DFT results

Calculations on Ga2Cu4NbSc [P4/mmm] with MACE-MPA-0 (machine-learned potential) yield a min. optical phonon freq. at Γ (imag. as negative) of 10.33 cm-1. With HSE03, we obtain for chalcopyrite AlAgSe2 [I-42d] a calculated band gap E_g of 2.12 eV. Measurements on it find a band gap of 2.55 eV. With DFT (LDA), we obtain for AlGa4BP6 [P3m1] a V/N of 18.6 Å³ per atom. Calculations on HgZnRu2Cr [Pmmn] with optB86b-vdW (remark: doubtful: it includes the strain energy of another functional's geometry) yield a formation energy from the elements of 0.17 eV atom⁻¹.